Calculated properties

Pb2SnS3 (#164); PBEsol; unit-cell parameter a 4.131 angstrom; c-axis lattice parameter 10.14 angstrom; volumetric mass density 6.974 g cm⁻³; mean distance to the closest neighbouring atom 2.911 angstrom
HInO2 (Pmn21), -1.2% biaxial strain in the (001) plane; PBEsol; average electron effective mass 0.23 m₀
TaHfC2 (#186); PBE; ΔH_f -0.32 eV atom⁻¹
wurtzite AlP (P63mc); MACE-MPA-0 (machine-learned potential); K_0 92 GPa [measured: AlP (F-43m): bulk modulus = 95 GPa]
NbMoRuCo (#47), +2.4% biaxial strain parallel to (001); PBE; unit-cell parameter a 3.806 angstrom; lattice constant b 4.016 angstrom; c-axis lattice parameter 3.815 angstrom; volumetric mass density 9.934 g cm⁻³; mean distance to the closest neighbouring atom 2.695 angstrom; shortest Co–neighbor distance in the first coordination shell 2.695 angstrom
TiFeCoNi (#25); PBEsol; electronic DOS in a window of about ±0.2 eV centered on the Fermi energy 0.935 states/eV per atom; avg. Fermi velocity v_F 2.455 10⁵ m/s; spin polarization around the Fermi energy -56.17 %; highest spin moment of any atom 2.478 μ_B
In5NP2As2 (R3m); GFN1-xTB (tight binding); cell volume per atom 25.0 Å^3/atom
ordered CoNiGe0.75Si1.25 (#6); MACE-MPA-0 (machine-learned potential); K_0 167 GPa
NbMo3Se2Te6 (#8); rev-vdW-DF2 (remark: doubtful); electronic DOS in a window of about ±0.4 eV centered on the Fermi energy 0.329 states/eV per atom
ordered CsI0.75Br0.25 (#229); HSE06; theoretical bandgap energy 4.47 eV
PtTiSi (#216); r2SCAN; ΔH_f -0.67 eV atom⁻¹
TiSiC2 (#156), +1.6% biaxial strain parallel to (11-20); PBEsol (remark: doubtful: the k-points may have missed a band edge, or a crossing of bands); theoretical smallest valence-to-conduction band gap at the same k-point 1.097 eV
KHgI3 (#221); r2SCAN; cell volume per atom 42.8 Å^3/atom [measured: KHgI3 (Pna21): volume = 46.80 Å³/atom (diffraction)]
sigma-Ta2Al; PBEsol; unit-cell parameter a 9.852 angstrom; c-axis lattice parameter 5.166 angstrom; volumetric mass density 12.88 g cm⁻³; mean distance to the closest neighbouring atom 2.641 angstrom; shortest Ta–neighbor distance in the first coordination shell 2.564 angstrom; maximum first-shell Ta–neighbour separation r_max 3.279 angstrom [measured: a = 9.828, c = 5.232 Å (Nb2Al type), density = 12.774 g/cm³ (X-ray)]
InGa5As6 (#8); PBE; cell volume per atom 25.3 Å^3/atom
MgSiAs2 (#166); PBEsol; cell volume per atom 18.7 Å^3/atom
Fe2PtNi (Pmmm); r2SCAN+rVV10; net magnetization 1.75 Bohr magnetons per atom
stannite CuZn2GaS4, under uniaxial strain of -1% in the [001] direction; PBE+D3(BJ); hole effective mass (harmonic mean over directions) 0.439 m₀
ordered PbSn4Se2.5Te2.5 (#8), -2.4% biaxial strain parallel to (001); LDA; elastic strain energy 8.927 meV atom⁻¹; mean in-plane stress σ_∥ (positive = tensile) -2.219 GPa
La4Y2O9 (C2/m), +2% biaxial strain in the (001) plane; MACE-MPA-0 (machine-learned potential); elastic strain energy 2.504 meV atom⁻¹; mean in-plane stress σ_∥ (positive = tensile) 1.225 GPa
Li2CdSnSi2 (#160); PBEsol; cell volume per atom 19.8 Å^3/atom
WSiC2 (#122), -2% biaxial strain parallel to (001); PBEsol; electronic DOS in a window of about ±0.2 eV centered on the Fermi energy 0.599 states/eV per atom; elastic strain energy 8.870 meV atom⁻¹; mean in-plane stress σ_∥ (positive = tensile) -6.128 GPa
Ga4P3N (#8), +2.4% biaxial strain parallel to (010); rSCAN; elastic strain energy 14.07 meV atom⁻¹; mean in-plane stress σ_∥ (positive = tensile) 5.057 GPa
SrPbO3 (#140); r2SCAN; average electron effective mass 0.24 m₀
CoPd5Br2, 2D sheet; PBEsol; work function 4.98 eV
ScIn2GaO6 (R3), +3% biaxial strain in the (0001) plane; PBE; theoretical bandgap energy 1.93 eV
Sr2TiRuO6 (#123); PBE (remark: doubtful: it includes the strain energy of another functional's geometry); ΔH_f -2.44 eV atom⁻¹
ordered W0.75Mo0.25Se1.5Te0.5 (#25); PET-OMat-S+D3(BJ) (machine-learned potential); K_0 54 GPa
AgIn (#187); RPBE; cell volume per atom 22.4 Å^3/atom
ordered In0.75Ga0.25Sb0.25As0.75 (#6); revPBE (remark: doubtful: so small a gap may close between the k-points); theoretical bandgap energy 0.02 eV
beta′-AgZn; PBE+D3; electronic DOS in a window of about ±0.2 eV centered on the Fermi energy 0.250 states/eV per atom; avg. Fermi velocity v_F 14.05 10⁵ m/s
murashkoite (FeP), -0.5% biaxial strain parallel to (001); PBE; net magnetization 0.00 Bohr magnetons per atom